| Crystal | Space group | System | Functional | Remark | Result | expt. |
|---|---|---|---|---|---|---|
| TaIr3 | Pm-3m | at the lattice parameters of CrIr3 | MACE-MPA-0 (machine-learned potential) | without LO-TO splitting | top optical phonon 218 cm-1 | - |
| rock-salt NaF | Fm-3m | external pressure of 4 GPa | PBEsol | - | volume 11.7 Å³/atom | NaF (Fm-3m) at ambient pressure: volume 12.44 Å³/atom (303 K, diffraction) |
| GeI2 | - | sheet | PBE | - | calculated band gap 2.09 eV | - |
| ordered Sc0.8In0.2N | Immm | (010) biaxial strain, ε = -0.8% | PBE | - | calculated smallest direct gap 0.860 eV | - |
| MgTlGe | P63mc | - | r²SCAN | - | calculated band gap 0.00 eV | - |
| Sn2GeN4 | P21/m | - | r²SCAN | - | energy of formation 0.12 eV/atom | - |
| Zr2AsN2 | I4/mmm | at 2 GPa | r²SCAN | - | volume 16.2 Å³/atom | - |
| Zn3SeTe2 | P3m1 | - | r²SCAN | - | volume 26.6 Å³/atom | - |